* BeSiP2 in Pmn21: PBEsol formation energy per atom -0.3 eV/atom
* V<sub>3</sub>Rh<sub>2</sub> in No. 69: MACE-MPA-0 (machine-learned potential) cell volume per atom 14 A^3/atom
* In<sub>2</sub>AlAs<sub>3</sub> in No. 186, Cd on the In site (site 1 of 2), substituted fraction x = 1/16: HSEsol calculated energy separation between the highest filled and lowest empty states 0.000 eV
* ordered Hf<sub>0.5</sub>Zr<sub>0.5</sub>S<sub>1.75</sub>Se<sub>0.25</sub> in No. 8: r2SCAN+D3(BJ) calculated lowest direct band-gap energy E<sub>dir</sub> 1.123 eV
* NbRu2Pt in P4/mmm, neutral Pt vacancy, 32-atom cell: HSE06 density of states within about 0.4 eV of the Fermi energy 0.560 states/eV per atom
* Ba2SnTe3 in P-3m1, (11-20) surface, 7.1 Å film: LDA EA 3.0 eV
* AgAlO<sub>2</sub> in No. 122, neutral O interstitial, simulation box of 32 atoms: BLYP+D3 calculated maximum gap around the Fermi energy 0.916 eV, calculated energy separation between the highest filled and lowest empty states 0.185 eV [observed: undoped AgAlO2 (Pna21): band gap = 2.83 eV]
* Mg<sub>4</sub>La<sub>2</sub>IrRh (010) in No. 38, film 4.1 angstroms in thickness: r2SCAN calculated bandgap energy 0.0 eV
* ordered Na<sub>0.5</sub>Li<sub>0.5</sub>NbSe<sub>2</sub> in No. 164, neutral Nb interstitial, simulation box of 32 atoms: r2SCAN maximum atomic displacement in the host lattice 2.289 Å
* TiC<sub>2</sub>O<sub>6</sub> in No. 14, Bi on the Ti site, substituted fraction x = 1/4: r2SCAN+rVV10 M<sub>tot</sub> per cell 1 μ_B, maximum spin magnetic moment on a single atom 0.106 μ_B
* Ag2Au6Al in Immm: PBEsol bulk elastic modulus 156 GPa
* SrZn<sub>2</sub>P<sub>2</sub> in No. 139, Ag on the Zn site, substituted fraction x = 1/10: PBEsol energy of substitution 0.6 eV
* BaSrAl4S8 in C222: r2SCAN formation energy per atom -1.7 eV/atom
* WMo<sub>2</sub>VSe<sub>8</sub> in No. 25, neutral Mo interstitial, 24 atoms per supercell, pure elements as reference: r2SCAN-L (remark: doubtful: it includes the strain energy of another functional's geometry) defect formation energy 1.8 eV
* La<sub>4</sub>PdPt<sub>3</sub>P<sub>2</sub>As<sub>2</sub>O<sub>4</sub> in No. 42: r2SCAN average nearest-neighbor distance around Pt (CN = 4) 2.443 Å
* Hg<sub>6</sub>SeTe<sub>5</sub> in No. 3, Cl on the Te site (site 1 of 3), substituted fraction x = 1/10: r2SCAN calculated maximum gap around the Fermi energy 0.444 eV, calculated energy separation between the highest filled and lowest empty states 0.000 eV